Computed values

According to PBE+D3(BJ), Cu3PSb (P3m1) (at 2 GPa) has a density of states within about 0.2 eV of the Fermi energy of 0.527 states/eV per atom.
At the r²SCAN level, NbNBr (P3m1) shows a density of states within about 0.2 eV of the Fermi energy of 1.058 states/eV per atom.
At the optB88-vdW level, ZnSiO3 (Ibam) ((001) biaxial strain, ε = +1.5%) shows a calculated band gap of 3.40 eV.
According to CHGNet 0.3.0 (machine-learned potential), Nb2O5 (Pmmn) (under uniaxial strain of +2% in the [001] direction, other dimensions fixed) has an E_strain of 1.999 meV/atom and a uniaxial normal stress (compression negative) of 2.372 GPa.
At the MACE-MPA-0 (machine-learned potential) level, SrTiNi2Bi2 (R3m) ((0001) biaxial strain, ε = +1.6%) shows an E_strain of 4.258 meV/atom and an avg. in-plane stress (+ = tension) of 1.802 GPa.
At the rSCAN level, B2 NiAl shows a density of states within about 0.2 eV of the Fermi energy of 0.397 states/eV per atom and a mean Fermi speed of 7.627 10⁵ m/s.
At the SevenNet-0 (machine-learned potential) level, HfNb2TiO8 (Pm) shows a wavenumber of the lowest-lying optical phonon at the Brillouin zone centre (negative if imaginary) of 63.33 cm-1.
According to PBEsol, MgCr4O8 (R-3m) has a theoretical density of 4.392 g/cc, an average distance from each atom to its closest neighbor of 1.946 Å, a length of lattice vector a of 5.813 Å, a c of 13.96 Å and a mean Cr-site bond distance (CN = 6) of 1.944 Å.
At the PBEsol level, SnGe3S2Se2 (Pm) (uniaxial strain ∥ [010]: +1.2%) shows a hole eff. mass (directional harmonic avg.) of 0.445 mₑ.
According to LDA, a 2D sheet of ZrS2 (-1% equibiaxial in-plane strain) (remark: without LO-TO splitting) has a top zone-centre optical mode of 358 cm-1.
According to PET-OMAD-S (machine-learned potential), GaAlSb2 (P3m1) (-1.5% biaxial strain in the (10-10) plane) has an E_strain of 4.040 meV/atom and an avg. in-plane stress (+ = tension) of -1.513 GPa.
According to PBE, Pb2ZrSnO6 (Pmm2) has a theoretical density of 8.190 g/cc, an average distance from each atom to its closest neighbor of 2.145 Å, a length of lattice vector a of 4.157 Å, a unit-cell edge length b of 8.264 Å, a c of 4.252 Å and a mean Zr-site bond distance (CN = 5) of 2.080 Å.
According to PBE, LiAg3 (P63/mmc) has a volume of 17.1 Å³/atom.
According to PBEsol, L11 NiCu ((0001) biaxial strain, ε = -2.4%) has a length of lattice vector a of 2.418 Å, a c of 12.43 Å, a theoretical density of 9.680 g/cc, an average distance from each atom to its closest neighbor of 2.418 Å, a shortest center-to-vertex distance in the Ni coordination polyhedron of 2.418 Å and a longest center-to-vertex distance in the Ni coordination polyhedron of 2.497 Å.
According to BLYP, B2 MgAu (Pm-3m) (remark: without LO-TO splitting) has a top zone-centre optical mode of 183 cm-1.
According to r²SCAN, SnSiO4 (P2) (remark: doubtful: it includes the strain energy of another functional's geometry) has a heat of formation of -2.25 eV per atom.
At the PET-OMAD-S (machine-learned potential) level, AlIn3N4 (Pm-3m) shows a bulk modulus B_0 of 190 GPa.
According to PW91, ZnGeN2 (R3m) (+1.6% biaxial strain in the (0001) plane) has an E_strain of 6.122 meV/atom and an avg. in-plane stress (+ = tension) of 4.930 GPa.
According to LAK, Pb4SeTe3 (R-3m) has a calculated band gap of 1.03 eV.
According to PBEsol, Y2TlGaO6 (R3) has a volume of 13.0 Å³/atom.
At the PBE level, VTaO4 (Cmmm) ((100) biaxial strain, ε = +1%) shows a longest center-to-vertex distance in the V coordination polyhedron of 2.088 Å and an out-of-plane strain ε_⊥ for the (100) orientation of -0.376 %.
At the mBJ level, InGa3N4 (P3m1) (uniaxial strain ∥ [0001]: -3%) shows a calculated E_g (direct) of 1.998 eV. In experiments on In0.25Ga0.75N (alloy, wurtzite, P63mc), the band gap is 2.71 eV (film, spectroscopic ellipsometry).
At the LDA level, PtPb2 (P-3m1) shows a θ_D from elastic constants of 122.2 K.
According to SevenNet-l3i5+D3(BJ) (machine-learned potential), InGaSe2 (R3m) (remark: without LO-TO splitting) has a top zone-centre optical mode of 258 cm-1.